## LiPN2 [I-42d]
PBEsol results
bulk modulus: 140 GPa

## PdNiGe [P4/nmm], +0.5% uniaxial strain along [001]
r²SCAN+rVV10 results
average volume per atom: 13 Å^3/atom

## LaPtSb [#194]
r2SCAN results
average volume per atom: 26 Å^3/atom

## AsGa4In2NP4 [#1], +1% (100) biaxial strain, out-of-plane dimension fixed
HSE06 results
calculated energy gap: 0.9 eV

## cubic Na3Sb, (001)-plane biaxial strain: +0.75%
PBEsol results
strain energy Es: 0.140 meV/atom
mean biaxial stress (tension positive): 0.117 GPa

## GaAl2N3 [I4/mmm], -0.8% biaxial strain in the (001) plane
PBEsol results
remark: doubtful
lattice thermal conductivity parallel to c (300 K): 21.07 W m-1 K-1

## GeHf2Si [#38], using the Ti2SiGe cell parameters
r2SCAN results
electron-phonon coupling constant λ: 0.135
electron mean free path (EMFP) at room temperature: 26.16 nm

## Hf3Sn [#223], using the Nb3Sn cell parameters
MS2 results
density of states N(E) averaged over approximately EF ± 0.2 eV: 1.053 states/eV per atom

## Al2CuZr2 [#127]
HSE06 results
density of states N(E) averaged over approximately EF ± 0.2 eV: 0.371 states/eV per atom

## W2Zr3 [#139]
PET-OMat-S (machine-learned potential) results
remark: without LO-TO splitting
highest optical phonon frequency at Γ: 200 cm-1

## Se6TiVZr [#146]
rVV10 results
ΔEf: -1.0 eV atom⁻¹

## Cr2Ta2C3 [C2/m]
HSE06 results
calculated energy gap: 0.0 eV

## CGaW2 [#194]
HSE06 results
density of states N(E) averaged over approximately EF ± 0.2 eV: 0.422 states/eV per atom
arithmetic mean of the Voigt and Reuss shear moduli: 108.5 GPa
Young's modulus (Voigt–Reuss–Hill average): 281.7 GPa
single-crystal elastic constant C11: 348.0 GPa
single-crystal elastic constant C12: 122.0 GPa
single-crystal elastic constant C13: 204.5 GPa

## CaO6TaV [#8]
r2SCAN results
remark: doubtful
directionally averaged hole effective mass (harmonic mean): 2.165 mₑ

## RhAgCu2 [Pmm2]
PBEsol results
remark: without LO-TO splitting
highest optical phonon frequency at Γ: 238 cm-1

## HfRuSn [#216]
HISS+SOC results
average volume per atom: 21 Å^3/atom

## As2Bi4GaIn5 [#5]
GAM results
calculated energy gap: 0.0 eV

## BaO3Pd [#186]
PBEsol+U results
one-third of the trace of the high-frequency dielectric tensor: 5.709
n_avg (long-wavelength limit, mean over directions): 2.389

## BaRaCaSO6 [F-43m]
r2SCAN results
remark: doubtful
directionally averaged hole effective mass (harmonic mean): 2.303 mₑ

## AsF5ORb2 [#107], (110)-plane biaxial strain: -0.5%
r2SCAN results
strain energy Es: 0.082 meV/atom
mean biaxial stress (tension positive): -0.149 GPa

## AgGa2KS4 [#121]
DD-RSH-CAM results
calculated energy gap: 2.7 eV

## MgO4S [#82], -1% axial strain in the [001] direction
OFR2 results
average volume per atom: 16 Å^3/atom
experimental value: unstrained MgO4S (Pnma): volume 11.30 Å³/atom (4 K, diffraction)

## rutile-type O2Ru, uniaxial [100] strain of +1.5%, laterally clamped
GFN1-xTB (tight binding) results
strain energy Es: 1.846 meV/atom
axial stress under uniaxial loading (tensile positive): 3.394 GPa

## Ba2O6RuZn [#225], -1% axial strain in the [111] direction
v2-sregTM results
remark: not the ground state
net magnetization: 0.2 μB per atom

## C2CoN2S2 [#12], at 2 GPa
rVV10 results
remark: doubtful; without LO-TO splitting
highest optical phonon frequency at Γ: 2120 cm-1

## C3Si2Sn3 [#42], using the Ge3Si2C3 cell parameters
r2SCAN results
average nearest-neighbor distance: 1.950 Å
Sn-site bond length averaged over the 4 nearest neighbours: 2.260 Å

## RhZn [Pm-3m], on the lattice of RhAl
PBEsol results
electrical resistivity at 300 K: 5 uOhm cm

## F2Lu2OSe [#166], (11-20)-plane biaxial strain: -1%
AM05 results
calculated energy gap: 2.7 eV

## MoSi2-type AlAu2 [#139], (110)-plane biaxial strain: +3%
HSE06 results
remark: doubtful
strain energy Es: 10.03 meV/atom

## Mo2TaTi [#216]
PBEsol results
ΔEf: -0.1 eV atom⁻¹

## Ag6SbAsO8 [P23]
LDA results
average volume per atom: 14 Å^3/atom

## BaZnIn3 [I-4m2]
r2SCAN results
density of states N(E) averaged over approximately EF ± 0.2 eV: 0.338 states/eV per atom
ħω_p (directional average): 4.586 eV
in-plane Drude plasma frequency: 4.958 eV
unscreened plasma frequency along c: 3.733 eV
direction-averaged ρλ: 19.29 10⁻¹⁶ Ω m²
ρλ figure of merit for basal-plane transport: 17.18 10⁻¹⁶ Ω m²